Calculated properties

Calculations on rhombohedral lithium mercury nitride Li4HgN2 (R-3m, rhombohedral) with PBEsol yield a computed band gap of 0.36 eV.

With GLLB-SC, we obtain for tetragonal silver zinc indium selenide AgZn2InSe4 (I-42m, tetragonal) (-4.5% biaxial strain parallel to (001), zero out-of-plane strain) a computed band gap of 1.46 eV.

With HSE06, we obtain for TiAgIn (F-43m) a computed band gap of 0.21 eV.

With HSE06, we obtain for hexagonal zirconium copper phosphide Zr6CuP2 (P-62m, hexagonal) a computed band gap of 0.00 eV.

With r2SCAN, we obtain for Sr2Li2HfSe5 (C2/m) a computed band gap of 1.05 eV.

With HSE06, we obtain for tetragonal barium strontium calcium oxide BaSr2CaO4 (P4/mmm, tetragonal) a computed band gap of 3.85 eV.

With PBEsol, we obtain for HfPdAgSi2 (I-4m2) a computed band gap of 0.00 eV.

With HISS, we obtain for Ni3S2 (R32) a computed band gap of 0.00 eV. In experiments on it, the band gap is 0 eV (a metal, no gap).